Computed values

| crystal | space group | system | measured | functional | remark | result |
|---|---|---|---|---|---|---|
| Na10SrSn12 | I-43m | K substituting for Na (4-fold site), 1 in 20 | - | DD-r2SCANH | - | calculated max. energy gap near EF 1.222 eV; calculated ε(lowest unoccupied) − ε(highest occupied) 1.222 eV |
| Ga2Se2Te | I41md | sodium dopant on a gallium site (Na_Ga), 1/12 substitution | - | GGA-PBEsol | - | calculated max. energy gap near EF 0.734 eV; calculated ε(lowest unoccupied) − ε(highest occupied) 0.734 eV |
| InSiS3 | P-31m | - | - | HSE06+D3(BJ) | - | calculated max. energy gap near EF 2.150 eV; calculated ε(lowest unoccupied) − ε(highest occupied) 2.150 eV |
| Ca4SeTe3 | Cmmm | - | - | HSE | - | calculated max. energy gap near EF 2.328 eV; calculated ε(lowest unoccupied) − ε(highest occupied) 2.328 eV |
| Y2Sc3In2N7 (yttrium scandium indium nitride) | R3m | arsenic dopant on a nitrogen site (As_N) (site 3 of 7), 1/21 substitution | - | TASK | - | calculated max. energy gap near EF 1.040 eV; calculated ε(lowest unoccupied) − ε(highest occupied) 1.040 eV |
| YLu2TaO7 (yttrium lutetium tantalum oxide) | Cmcm | neutral missing yttrium atom (v_Y), simulation box of 44 atoms | - | HSE | - | calculated max. energy gap near EF 3.565 eV; calculated ε(lowest unoccupied) − ε(highest occupied) 0.000 eV; net spin magnetization integrated over the cell 3 μ_B; highest spin magnetic moment among all atomic sites 0.774 μ_B |
| ScIn2AlN4 (scandium indium aluminum nitride) | Amm2 | neutral missing indium atom (v_In), simulation box of 32 atoms | - | HSE | - | calculated max. energy gap near EF 1.028 eV; calculated ε(lowest unoccupied) − ε(highest occupied) 1.028 eV; net spin magnetization integrated over the cell 3 μ_B; highest spin magnetic moment among all atomic sites 0.707 μ_B |
| Sr6V4AsO15 | R3m | - | - | r2SCAN-L | - | calculated max. energy gap near EF 1.520 eV; calculated ε(lowest unoccupied) − ε(highest occupied) 0.000 eV |
| cubic Rb2TiF6 | Fm-3m | neutral missing titanium atom (v_Ti), simulation box of 36 atoms | - | HSE | doubtful | calculated max. energy gap near EF 2.341 eV |
| Ga3AlAs2Sb2 | Pm | neutral As-on-Sb antisite (next to 4 Ga), 32-atom cell | - | HSE | - | calculated max. energy gap near EF 0.464 eV; calculated ε(lowest unoccupied) − ε(highest occupied) 0.464 eV |
| BaZrGeO5 | C2/c | antimony dopant on a germanium site (Sb_Ge), 1/4 substitution | - | HSE | - | calculated max. energy gap near EF 2.457 eV; calculated ε(lowest unoccupied) − ε(highest occupied) 1.347 eV; net spin magnetization integrated over the cell 1 μ_B; highest spin magnetic moment among all atomic sites 0.202 μ_B |
| zircon ScVO4 | - | platinum dopant on a scandium site (Pt_Sc), 1/6 substitution | undoped ScVO4 (I41/amd): optical gap 3.49 eV (77 K, lowest band of the luminescence excitation spectrum) | r2SCAN+D3(BJ)-ATM | - | calculated max. energy gap near EF 1.270 eV; calculated ε(lowest unoccupied) − ε(highest occupied) 1.270 eV |
| In5Al2Sb7 (indium aluminum antimonide) | Imm2 | - | - | r²SCAN | - | calculated max. energy gap near EF 0.488 eV; calculated ε(lowest unoccupied) − ε(highest occupied) 0.488 eV |
| orthorhombic CuGeO3 | - | lead dopant on a germanium site (Pb_Ge), 1/8 substitution | undoped CuGeO3 (orthorhombic chain germanate, Pmma): band gap 3.5 eV (optical absorption) | r2SCAN+rVV10 | not the ground state | calculated max. energy gap near EF 0.603 eV; calculated ε(lowest unoccupied) − ε(highest occupied) 0.603 eV |
| Sb6STe8 | - | neutral missing tellurium atom (v_Te) (site 2 of 3) in a sheet, simulation box of 30 atoms | - | GGA-PBEsol | - | calculated max. energy gap near EF 0.353 eV; calculated ε(lowest unoccupied) − ε(highest occupied) 0.353 eV |
| stannite-type Cu2CdSiTe4 | - | silver dopant on a copper site (Ag_Cu), 1/8 substitution | - | HSEsol | - | calculated max. energy gap near EF 1.184 eV; calculated ε(lowest unoccupied) − ε(highest occupied) 1.184 eV |
| SrTe3 (strontium telluride) | P-421m | - | - | r²SCAN | - | calculated max. energy gap near EF 0.925 eV; calculated ε(lowest unoccupied) − ε(highest occupied) 0.925 eV |
| Ga2TeS | - | cadmium dopant on a gallium site (Cd_Ga) (next to 1 Ga and 3 Te) in a sheet, 1/18 substitution | - | WC | - | calculated max. energy gap near EF 0.800 eV; calculated ε(lowest unoccupied) − ε(highest occupied) 0.000 eV |
| Ca2SnS4 (calcium tin sulfide) | Pbam | neutral missing sulfur atom (v_S) (next to 4 Ca and 1 Sn), simulation box of 28 atoms | undoped Ca2SnS4 (orthorhombic): band gap 2.32 eV | HSE | - | calculated max. energy gap near EF 0.922 eV; calculated ε(lowest unoccupied) − ε(highest occupied) 0.922 eV |
| NiSeO3 | Pnma | - | - | r²SCAN | not the ground state | calculated max. energy gap near EF 2.293 eV; calculated ε(lowest unoccupied) − ε(highest occupied) 2.293 eV |
| CaCr2Se4 (calcium chromium selenide) | P2/m | - | - | HSE | - | calculated max. energy gap near EF 1.000 eV; calculated ε(lowest unoccupied) − ε(highest occupied) 1.000 eV; highest spin magnetic moment among all atomic sites 3.175 μ_B |
| Cd2Hg3Zn3S8 (cadmium mercury zinc sulfide) | P-4 | magnesium dopant on a zinc site (Mg_Zn) (site 1 of 2), 1/6 substitution | - | RS-DDH | - | calculated max. energy gap near EF 1.818 eV; calculated ε(lowest unoccupied) − ε(highest occupied) 1.818 eV |
| MgCd2Zn3Se6 (magnesium cadmium zinc selenide) | P3m1 | neutral missing selenium atom (v_Se) (site 2 of 6), simulation box of 36 atoms | - | GGA-PBEsol | - | calculated max. energy gap near EF 1.047 eV; calculated ε(lowest unoccupied) − ε(highest occupied) 1.047 eV |
| In4GaPSb4 | Cm | - | - | HSE | - | calculated max. energy gap near EF 0.327 eV; calculated ε(lowest unoccupied) − ε(highest occupied) 0.327 eV |
| InGa2Al2N5 (indium gallium aluminum nitride) | Imm2 | neutral antisite indium on the gallium sublattice (In_Ga), simulation box of 30 atoms | - | HISS | - | calculated max. energy gap near EF 3.789 eV; calculated ε(lowest unoccupied) − ε(highest occupied) 3.789 eV |
| In3Ga5P8 (indium gallium phosphide) | Fmm2 | - | - | GGA-PBEsol | - | calculated max. energy gap near EF 1.143 eV; calculated ε(lowest unoccupied) − ε(highest occupied) 1.143 eV |
| MgCd4Zn3S8 (magnesium cadmium zinc sulfide) | P3m1 | antimony dopant on a sulfur site (Sb_S) (site 5 of 8), 1/24 substitution | - | GGA-PBEsol | doubtful: the moment doesn't fit the electron count, so bands are partly filled on this k-mesh | calculated max. energy gap near EF 0.311 eV; calculated ε(lowest unoccupied) − ε(highest occupied) 0.000 eV |
| NaH4O2I | P-1 | chlorine dopant on an iodine site (Cl_I), 1/6 substitution | - | HSE | - | calculated max. energy gap near EF 4.763 eV; calculated ε(lowest unoccupied) − ε(highest occupied) 4.763 eV |
| α-Zn3V2O8 | - | - | band gap 2.96 eV (powder, UV-vis absorption edge with integrating sphere) | r2SCAN50 | - | calculated max. energy gap near EF 8.261 eV; calculated ε(lowest unoccupied) − ε(highest occupied) 8.261 eV |
| Cs2PtP2 (cesium platinum phosphide) | C2/c | - | - | PBE0 | - | calculated max. energy gap near EF 2.127 eV; calculated ε(lowest unoccupied) − ε(highest occupied) 2.127 eV |
| In5GaP5As | P3m1 | - | - | HSE | - | calculated max. energy gap near EF 0.917 eV; calculated ε(lowest unoccupied) − ε(highest occupied) 0.917 eV |
| InGa3Sb4 (indium gallium antimonide) | Pmm2 | neutral antisite indium on the gallium sublattice (In_Ga) (site 1 of 2), simulation box of 32 atoms | undoped Ga0.75In0.25Sb (alloy, F-43m): band gap 0.5 eV (polycrystal, 300 K, electrical and optical) | HISS | - | calculated max. energy gap near EF 0.826 eV; calculated ε(lowest unoccupied) − ε(highest occupied) 0.826 eV |